Simulation summary

DFT (PBEsol) gives LaZrCo2 (space group P4/mmm) (remark: doubtful) a mean Fermi velocity ⟨v<sub>F</sub>⟩ of 2.599 10⁵ m/s.
DFT (PBEsol) gives BaSrCu4 (space group P6/mmm) an average DOS within approximately ±0.2 eV of the Fermi level of 0.445 states/eV per atom, an arithmetic mean of the Voigt and Reuss shear moduli of 23.30 GPa, a Young's modulus (Voigt–Reuss–Hill average) of 60.38 GPa, a C<sub>11</sub> of 87.94 GPa, a C<sub>12</sub> of 43.29 GPa and a C<sub>13</sub> of 31.33 GPa.
PBEsol+DMFT gives delafossite PdCoO<sub>2</sub> (at 2.5 GPa) a maximum dynamically screened moment of a d shell in the paramagnetic state of 0.057 Bohr magnetons, a maximum short-time (τ = 0) d-shell moment of 1.029 Bohr magnetons and a quasiparticle mass renormalisation of 1.218.
As measured, PbS (Fm-3m) has a volume of 25.86 Å³/atom (120 K, diffraction). r2SCAN-L gives B1 PbS an atomic volume of 27 Å³ per atom.
DFT-LDA gives ScIrCoIn (space group F-43m) an E<sub>form</sub> of -0.5 eV/atom.
PET-MAD-S 1.6 (machine-learned potential) gives Sc<sub>2</sub>HfC<sub>2</sub> (space group Immm) an atomic volume of 15 Å³ per atom.
PET-OMAD-S (machine-learned potential) predicts that LiAgAl2Se3Te (space group P1) has an arithmetic mean of the Voigt and Reuss shear moduli of 16.70 GPa, a Young's modulus (Voigt–Reuss–Hill average) of 44.42 GPa, a highest phonon frequency at q = 0 for the cell used in the calculation of 357.6 cm^-1, a mixing energy relative to Li<sub>2</sub>Al<sub>2</sub>Se<sub>3</sub>Te and Ag<sub>2</sub>Al<sub>2</sub>Se<sub>3</sub>Te in the C2 structure of -3.430 meV atom⁻¹, a Hill-averaged Poisson ratio of 0.330 and a longitudinal wave velocity of the polycrystalline aggregate of 3.844 km/s.
HSE06 hybrid DFT gives Cs<sub>2</sub>MgPbS<sub>4</sub> (space group I-42m) an E<sub>form</sub> of -1.0 eV/atom.
TM predicts that YPdAs (space group P63mc) has an atomic volume of 19 Å³ per atom.
In experiments on CdS (P63mc), the size of the birefringence is 0.023 (cadmium yellow pigment). DFT-LDA predicts that zincblende CdS (space group F-43m) has a n<sub>e</sub> − n<sub>o</sub> of 0.000.
DFT (PBEsol) predicts that Ca2In3GaTe8 (space group Pm) (+3.6% biaxial strain in the (010) plane) has an atomic volume of 34 Å³ per atom.
Stillinger-Weber (force field) gives Zn<sub>5</sub>S<sub>3</sub>SeTe (space group R3m) an atomic volume of 22 Å³ per atom.
DD-PBE0 gives Se<sub>4</sub>O<sub>9</sub> (space group R-3) (under biaxial strain of -3% in the (0001) plane, other dimensions fixed) a calculated smallest direct gap of 3.575 eV.
DFT (PBEsol) predicts that RbCsAg<sub>3</sub>AuAs<sub>2</sub> (space group Cm) (at the lattice parameters of RbCsAg<sub>3</sub>AuP<sub>2</sub>) (remark: doubtful) has an average ε<sub>∞</sub> of 9.876 and a zero-frequency electronic refractive index (directional average) of 3.143.
When CdBiS2Br (C2/m) is measured, a = 12.977 Å (293.15 K, X-ray diffraction, on the paper's own axes). r2SCAN meta-GGA predicts that CdBiS<sub>2</sub>Br (space group C2/m) has a D<sub>calc</sub> of 6.080 g/cm³, an average nearest-neighbor distance ⟨d<sub>NN</sub>⟩ of 2.648 Å, a lattice constant a of 13.07 Å, a cell length b of 4.030 Å, a lattice constant c of 9.654 Å and an angle β between the conventional lattice vectors a and c of 91.58 degrees.
PET-MAD-S 1.6+D3(BJ) (machine-learned potential) predicts that CsClF2 (space group C2/m) has an E<sub>form</sub> of -1.9 eV/atom.
PET-OMAD-S (machine-learned potential) predicts that HfGaS (space group P4/nmm) has a C<sub>44</sub> of 61.35 GPa and a Hill-averaged Poisson ratio of 0.297.
DFT-LDA predicts that Cd<sub>2</sub>MnI<sub>5</sub>Cl (space group Cm) (-3% strain applied along the [100] axis) has a calculated band gap of 0.9 eV.
PET-OMat-S (machine-learned potential) gives Al<sub>7</sub>NAs<sub>6</sub> (space group R3) an arithmetic mean of the Voigt and Reuss shear moduli of 43.46 GPa, a Young's modulus (Voigt–Reuss–Hill average) of 109.6 GPa, a C<sub>11</sub> of 141.9 GPa, a C<sub>12</sub> of 46.86 GPa, a C<sub>13</sub> of 38.38 GPa and a C<sub>33</sub> of 158.0 GPa.
HSE06 hybrid DFT gives MgHf<sub>2</sub>Ir<sub>3</sub> (space group P4/mmm) an E<sub>form</sub> of -0.9 eV/atom.
AM05 gives ZrTiFe<sub>4</sub> (space group F-43m) (remark: doubtful) an E<sub>form</sub> of -0.3 eV/atom.
B3LYP gives wulfenite (PbMoO4) (space group I41/a) (at 9 GPa) a calculated band gap of 3.8 eV.
DFT (PBEsol) predicts that NaHgBiF<sub>6</sub> (space group P3) has a calculated band gap of 3.1 eV.
PBE0 gives Mg<sub>3</sub>ZnO<sub>4</sub> (space group P3m1) (under biaxial strain of +1.5% in the (0001) plane, other dimensions fixed) a calculated band gap of 4.5 eV.
HSE06 hybrid DFT gives SrYAlGa<sub>3</sub> (space group R3m) a longitudinal wave velocity of the polycrystalline aggregate of 4.688 km/s, a transverse wave speed c<sub>T</sub> in a polycrystalline solid of 2.802 km/s and a Debye temperature (elastic) of 333.5 K.
DFT (PBEsol) gives Ga<sub>5</sub>AlN<sub>6</sub> (space group Cmmm) (ε<sub>biax</sub> = -2% in the (001) plane) a strain-induced change in total energy of 9.651 meV atom⁻¹ and a mean in-plane stress σ<sub>∥</sub> (positive = tensile) of -8.785 GPa.
MACE-MPA-0 (machine-learned potential) predicts that LaNiGa<sub>5</sub> (space group P4/mmm) has a min. optical phonon freq. at Γ (imag. as negative) of 40.49 cm^-1.
BEEF-vdW gives RbCd<sub>5</sub> (space group P6/mmm) (at the lattice parameters of RbAu<sub>5</sub>) an average DOS within approximately ±0.2 eV of the Fermi level of 0.432 states/eV per atom.
DFT (PBEsol) gives Ca<sub>4</sub>OS<sub>3</sub> (space group Pmn2<sub>1</sub>) (shear strain of +1.2% between the [100] and [010] directions) a strain-induced change in total energy of 0.023 meV atom⁻¹ and a shearing stress of 0.028 GPa.
HSEsol gives Hf<sub>2</sub>CN (space group Pnnm) a calculated band gap of 0.0 eV.
WC gives LiCd2AlSe4 (space group I-4) (remark: doubtful: it includes the strain energy of another functional's geometry) an E<sub>form</sub> of -0.8 eV/atom.
PET-MAD-S 1.6 (machine-learned potential) predicts that wurtzite MgSe (space group P6<sub>3</sub>mc) (ε<sub>biax</sub> = +2.4% in the (10-10) plane) has a strain-induced change in total energy of 6.717 meV atom⁻¹ and a mean in-plane stress σ<sub>∥</sub> (positive = tensile) of 1.654 GPa.